Simulation summary

As1 In3 S2 (Immm) was studied in r2SCAN meta-GGA, where its theoretical band gap equals 0.00 eV.
tetradymite-type Sb2Te2Se (R-3m) was studied in QSGW, where its theoretical band gap equals 0.44 eV. Experiment gives Sb2Te2Se (R-3m) a band gap of 0.34 eV (296 K, optical transmission).
Within HSE06 hybrid DFT, Ga4SnSb2Te (I-4) is found to have a theoretical band gap of 0.70 eV.
Within HSE06 hybrid DFT, Al2 O7 Sb2 Sr1 (R32) is found to have a theoretical band gap of 4.32 eV.
Within r2SCAN+rVV10, Hf2 K2 S5 (C2/m) is found to have a theoretical band gap of 1.40 eV.
Ag1 As1 Cu2 S4 (Pmn21) was studied in HSE06 hybrid DFT, where its theoretical band gap equals 1.55 eV.
Mg2GaPN4 (Pmn21) was studied in HSE06 hybrid DFT, where its theoretical band gap equals 4.09 eV.
Within HSE06 hybrid DFT, Ba1 Cr2 O4 (Pmmn) is found to have a theoretical band gap of 3.75 eV.
B2 Mg1 O6 Zr1 (R-3) was studied in DD-r2SCANH with spin-orbit coupling, where its theoretical band gap equals 7.70 eV.
Within r2SCAN meta-GGA, Y3RhSi3 (C2/m) is found to have a theoretical band gap of 0.00 eV.
P1 Sn1 Tl1 (P63mc) was studied in HSE06 hybrid DFT, where its theoretical band gap equals 0.00 eV.
Within GW (G0W0@r2SCAN), Sr2SbH (P4/nmm) (start: r²SCAN) is found to have a theoretical band gap of 1.91 eV.
Mn1 Na2 O3 (C2/m) was studied in HSE06 hybrid DFT, where its theoretical band gap equals 3.90 eV.
Within HSE06 hybrid DFT, bismuth oxysulfide (Pnnm) is found to have a theoretical band gap of 1.58 eV.
Within an optimally tuned hybrid with spin-orbit coupling, La4 O4 Se3 (Amm2) is found to have a theoretical band gap of 2.52 eV. In the lab, La4 O4 Se3 (Amm2) shows a band gap of 1.89 eV (diffuse reflectance).
Sn3Te2Se (Pnma) was studied in r2SCAN+rVV10, where its theoretical band gap equals 0.51 eV.